Task: estimate the PBEsol result for Hf4TiCN4 (space group R3m).
Answer: volume 11.1 Å³/atom

Q: What does PBEsol give for W2MoSi6 (space group C222) (+0.5% biaxial strain in the (001) plane)?
A: The volume is 13.4 Å³/atom.

Q: What does PBEsol give for ordered In₀.₅Al₁.₅O₃ (space group R3)?
A: The volume is 9.5 Å³/atom.

Q: What does MACE-MPA-0 (machine-learned potential) give for Ni₂InSn (space group Fm-3m)?
A: The volume is 15.8 Å³/atom.

Task: estimate the optB88-vdW result for awaruite (FeNi₃) (+0.5% [001] uniaxial strain).
Answer: volume 11.0 Å³/atom
In experiments on unstrained FeNi3 (Pm-3m), the volume is 11.14 Å³/atom (diffraction).

Q: What does PBEsol give for ordered W₀.₇₅Mo₀.₂₅Si₂ (space group C2/m) (under 5 GPa)?
A: The volume is 13.1 Å³/atom.

Task: estimate the PBE result for TaVCSi (space group R3m) (+1.5% (0001) biaxial strain).
Answer: volume 13.2 Å³/atom

Task: estimate the MACE-MPA-0 (machine-learned potential) result for KSr₂AsF₂ (space group P-6m2) (under 2 GPa).
Answer: volume 23.9 Å³/atom